Computed values

According to rVV10, BaSnBr4 (P4/nmm) has a density of 4.809 g/cm³, a mean distance to the nearest neighbour of 3.022 Å, a lattice constant a of 5.704 Å, a lattice constant c of 12.22 Å and a mean distance from the Ba site to its 13 nearest neighbours of 3.750 Å.
According to rev-vdW-DF2, Ga2YBN4 (P3m1) has a calculated band gap of 1.3 eV.
At the LDA level, LiAg3 (Pm-3m) shows a volume of 15 Å³ per atom.
According to vdW-DF, rhombohedral Al4C3 has a volume of 12 Å³ per atom. As measured, Al4C3 (R-3m) has a volume of 11.42 Å³/atom (diffraction).
According to HSE06@PBE, ordered CdSe0.25Te0.75 (P-4m2) has a calculated smallest direct gap of 1.345 eV.
At the PBEsol level, Hf2SnGeO8 (Immm) (-2.4% uniaxial strain along [100]) shows an energy relative to the unstrained cell of 8.096 meV/atom and a uniaxial stress, positive in tension of -9.251 GPa.
At the PBEsol level, Sr2SnTiO6 (I4/m) shows a lattice constant a of 5.585 Å, a lattice constant c of 8.030 Å, a density of 5.806 g/cm³, a mean distance to the nearest neighbour of 2.092 Å, a shortest distance from Ti to its first shell of neighbours of 1.953 Å and a longest distance from Ti to its first shell of neighbours of 1.958 Å.
According to WC, CoNiGeSi (P21) (+1.6% biaxial strain in the (001) plane, other dimensions held) has a calculated band gap of 0.0 eV.